{"compound": "CoNiSi2Bi2", "space_group": "R3m", "method": "DFT (PBE)", "atomic volume [Å³ per atom]": 19.0}
{"compound": "NbVO5", "space_group": "Pmn21", "method": "DFT (PBEsol)", "atomic volume [Å³ per atom]": 13.1}
{"compound": "IrCo", "space_group": "R-3m", "system": "-0.8% strain applied along the [11-20] axis", "method": "PET-OMat-S (machine-learned potential)", "remark": "not the ground state", "atomic volume [Å³ per atom]": 12.8}
{"compound": "Ga2AlInAs3Sb", "space_group": "Pmm2", "method": "MACE-MPA-0 (machine-learned potential)", "atomic volume [Å³ per atom]": 26.3}
{"compound": "HfMoO5", "space_group": "C2/m", "system": "-1.6% strain applied along the [100] axis", "method": "DFT (PBEsol)", "remark": "doubtful", "atomic volume [Å³ per atom]": 14.2}
{"compound": "ordered Sn0.125Ge0.125Si0.75", "space_group": "R3m", "system": "under an applied pressure of 2 GPa", "method": "DFT (PBE)", "atomic volume [Å³ per atom]": 21.9}
{"compound": "Nb2C", "space_group": "P-3m1", "system": "+0.5% biaxial strain in the (0001) plane", "method": "DFT (PBEsol)", "atomic volume [Å³ per atom]": 13.9}
{"compound": "TiWGe", "space_group": "P-62m", "method": "DFT (PBEsol)", "atomic volume [Å³ per atom]": 15.4}
{"compound": "BaCoF4", "space_group": "Cmc21", "system": "biaxial ε_∥ = -0.5%, (001) plane", "method": "MACE-MPA-0 (machine-learned potential)", "atomic volume [Å³ per atom]": 16.2, "experiment": "unstrained BaCoF4 (Cmc21): volume 15.11 Å³/atom (296 K, diffraction)"}
{"compound": "ordered Hf0.5Zr0.5GeO4", "space_group": "I-4", "system": "biaxial ε_∥ = +2%, (001) plane", "method": "DFT (PBE)", "atomic volume [Å³ per atom]": 10.9}
{"compound": "In2GaP3", "space_group": "Imm2", "method": "PET-MAD-S 1.6 (machine-learned potential)", "atomic volume [Å³ per atom]": 23.8}
{"compound": "KFeSnO4", "space_group": "Pnma", "method": "PBE+U", "atomic volume [Å³ per atom]": 20.5}
{"compound": "Al3BiAsSb", "space_group": "P3m1", "method": "DFT (PBEsol)", "atomic volume [Å³ per atom]": 27.9}
{"compound": "ZrTiCu2", "space_group": "Cm", "system": "+0.5% uniaxial strain along [001]", "method": "DFT (PBEsol)", "atomic volume [Å³ per atom]": 15.2}
{"compound": "Fe2IrNi5", "space_group": "I4/mmm", "system": "at 8 GPa", "method": "SevenNet-0 (machine-learned potential)", "atomic volume [Å³ per atom]": 11.0}
{"compound": "YB12", "space_group": "Fm-3m", "method": "DFT (PBEsol)", "atomic volume [Å³ per atom]": 8.0, "experiment": "volume 8.11 Å³/atom (diffraction)"}
{"compound": "Al3NPSb", "space_group": "P3m1", "system": "+3% strain applied along the [11-20] axis", "method": "DFT (PBEsol)", "atomic volume [Å³ per atom]": 19.2}
{"compound": "Se", "space_group": "R-3", "method": "r2SCAN+D3(BJ)", "atomic volume [Å³ per atom]": 27.3, "experiment": "volume 27.51 Å³/atom (diffraction)"}
{"compound": "Sn2Ge3C3", "space_group": "Pm", "method": "DFT (PBE)", "atomic volume [Å³ per atom]": 17.2}
{"compound": "Cd3ZnS4", "space_group": "P-43m", "method": "DFT (PBE)", "atomic volume [Å³ per atom]": 24.5}
{"compound": "ordered In0.5Ga0.5N", "space_group": "P3m1", "method": "r2SCAN meta-GGA", "atomic volume [Å³ per atom]": 13.5}
{"compound": "ZrPtSi2", "space_group": "Pmc21", "system": "-1% strain applied along the [010] axis", "method": "DFT (PBEsol)", "atomic volume [Å³ per atom]": 16.2}
{"compound": "ReMnAl2Sn2", "space_group": "P-4m2", "method": "DFT (PBEsol)", "atomic volume [Å³ per atom]": 17.9}
{"compound": "cubic Li3Bi", "system": "-1.5% strain applied along the [111] axis", "method": "r2SCAN meta-GGA", "atomic volume [Å³ per atom]": 18.7}